Simulation summary

With DFT (r2SCAN), we obtain for Mg3BN3 (space group P63/mmc) (remark: without LO-TO splitting) a top zone-centre optical mode of 1849 1/cm. Calculations on WSCl4 (space group P-1) (at 1 gigapascals) with r2SCAN+D3(BJ) (remark: without LO-TO splitting) yield a top zone-centre optical mode of 574 1/cm. Calculations on TiBaF6 (space group R-3m) ([11-20] axis strained uniaxially by -1.2%) with DFT (PBEsol) (remark: without LO-TO splitting) yield a top zone-centre optical mode of 608 1/cm. With DFT (r2SCAN), we obtain for CdMg3SSeTe2 (space group Cm) (at 1 gigapascals) (remark: without LO-TO splitting) a top zone-centre optical mode of 319 1/cm. Calculations on NiPd5 (space group P4/mmm) with hybrid DFT (HSE06) (remark: doubtful; without LO-TO splitting) yield a top zone-centre optical mode of 232 1/cm. Calculations on Ni3Fe2Mn (space group P4/mmm) with MEAM (force field) (remark: without LO-TO splitting) yield a top zone-centre optical mode of 275 1/cm. Calculations on MgIn2Te4 (space group P-42m) with DFT (r2SCAN) (remark: without LO-TO splitting) yield a top zone-centre optical mode of 258 1/cm. With DFT (PBEsol), we obtain for CdCu2SiSe4 (space group Pmn21) (remark: without LO-TO splitting) a top zone-centre optical mode of 406 1/cm. With HISS, we obtain for AlCuPdIr (space group F-43m) (remark: without LO-TO splitting) a top zone-centre optical mode of 297 1/cm. Calculations on LiAsCO (space group Cmcm) with HSE06+D3(BJ) (remark: without LO-TO splitting) yield a top zone-centre optical mode of 1861 1/cm. Calculations on KAsF6 (space group R-3) ([0001] axis strained uniaxially by +1.5%) with DFT (PBEsol) (remark: without LO-TO splitting) yield a top zone-centre optical mode of 655 1/cm. In experiments on unstrained KAsF6 (R-3), the highest zone-centre phonon is 703 cm⁻¹ (powder, infrared absorption). With DFT (PBEsol), we obtain for MgCs2GeTe4 (space group I-42m) (remark: without LO-TO splitting) a top zone-centre optical mode of 259 1/cm.